RPBE predicts that the (101) surface of CrB4 (space group Pnnm) has a ΔE_N (RPBE) of -0.41 eV. r2SCAN+rVV10 gives tin hexaselenohypodiphosphate (space group P21/c) a net spin moment of 0.00 μB per atom. r2SCAN+rVV10 gives Hf3ZnN (space group Cmcm) an equilibrium crystal shape (ECS) elongation of 1.01, a flatness of the crystal's equilibrium form of 1.05, a fraction of the Wulff shape covered by the predominant {hkl} family of 28.5 %, a weighted surface energy of the Wulff shape of 2.39 J/m2, an E_form (5 nm NP) of -0.712 eV/atom and a sphericity (Wulff construction) of 0.95. DFT-r2SCAN predicts that GaPtSe (space group Pca21) has a net spin moment of 0.00 μB per atom. DFT-r2SCAN predicts that BaLa2Fe2O7 (space group I4/mmm) has a net spin moment of 0.00 μB per atom. DFT-HSE06 predicts that monoclinic digallium trisulfide has a theoretical band-gap energy of 2.93 eV. When Ga2S3 (Cc) is measured, the band gap is 3.2 eV. RPA, on RPBE's structures predicts that Ti3MgN4 (201) (space group Cmmm) (sites: 1) has a ΔE_F* (RPA) of -1.20 eV. DFT-r2SCAN predicts that interstitial germanium in fluorite-type cobalt disilicide (remark: with one Co atom pushed out of its site) has a ΔV on adding one Ge atom of 17.9 Å^3. DFT-r2SCAN predicts that Y4C5 (space group P2/m) has a volume per atom of 16.1 A^3/atom. DFT-r2SCAN predicts that the (011) surface of TmAgMo2O8 (space group P2/c) (remark: perhaps lowered by a distortion) has a surface energy σ of 0.43 J/m2. DFT-HSE06 gives ordered Cd0.2Zn0.8Se (space group I-4m2) a theoretical band-gap energy of 2.11 eV. Experimentally, Cd0.2Zn0.8Se (alloy, zincblende, F-43m) has a band gap of 2.37 eV (film, 300 K, spectroscopic ellipsometry). DFT-r2SCAN gives B2 OsZr (110) a surface energy σ of 2.53 J/m2. DFT-r2SCAN gives AlPdSc2 (space group P4/mmm) a net spin moment of 0.00 μB per atom. DFT-r2SCAN gives Ag2CdSnSe3S (space group P1) a ΔEf of -0.43 eV/atom. DFT-r2SCAN predicts that Al2CoMn (space group P4/mmm) has a degree of current spin polarization (negative when minority-spin dominated) of 27 %, a smallest principal value of the plasma frequency tensor of 4.14 eV, an ωp (maximum over directions) of 5.82 eV, an electron mean free path–resistivity product λρ_0 of 13.3 10⁻¹⁶ Ω m², a resistivity times electron mean free path along the axis where the product is smallest of 8.9 10⁻¹⁶ Ω m² and a resistivity times electron mean free path along the axis where the product is largest of 17.7 10⁻¹⁶ Ω m². DFT-r2SCAN gives ZnBiO3 (01-15) (space group R3) a surface energy σ of 0.48 J/m2. EOM-CCSD gives MgCs4Cl6 (space group R-3c) an EOM-CCSD average energy of the F-centre absorption band of 2.40 eV, an EOM-CCSD excitation energy of the lowest F-center sub-band of 2.02 eV and a F-centre absorption band splitting by equation-of-motion CCSD of 0.76 eV. r2SCAN+U+rVV10 predicts that V2TiO4 (space group P-1) has a largest site-resolved magnetic moment of 1.75 μ_B, a magnetization of 0.00 T and a magnetic energy difference ΔE = E_other − EFM (lowest-energy other order) of -73 meV per magnetic atom. DFT-r2SCAN gives Ga5Zn3La2 (101) (space group Ibam) (slab: large) a meta-GGA (r2SCAN) adsorption energy for *H of -0.271 eV, a CO adsorption energy using the regularized-restored SCAN (r²SCAN) functional of -0.63 eV and a r2SCAN adsorption energy of H relative to that of CO of 0.36 eV. r2SCAN+rVV10 gives RbGa3 (space group I-4m2) a shear modulus G of 30 GPa and a modulus of elasticity in tension of 72 GPa. r2SCAN+rVV10 predicts that CoTe2 (space group P-3m1) has a net spin moment of 0.00 μB per atom. r2SCAN+rVV10 predicts that the (0001) surface of HfSn6Te8 (space group R-3) has a surface energy σ of 0.15 J/m2. DFT-HSE06 predicts that beta-bismuth trioxide has a theoretical lowest direct bandgap of 2.86 eV, a theoretical SOC-corrected band gap of 2.64 eV, a density ρ of 8.73 g/cc and a decomposition energy ΔEd (compound minus competing phases) of 12 meV atom⁻¹. Experiment gives it a band gap of 2.58 eV (β, tetragonal), a band gap of 2.58 eV (β, indirect) and a density of 9.14 g/cm³ (β, tetragonal). DFT-r2SCAN gives the (111) surface of MnCo7Pd24 (space group Pm-3m) a surface energy σ of 1.50 J/m2.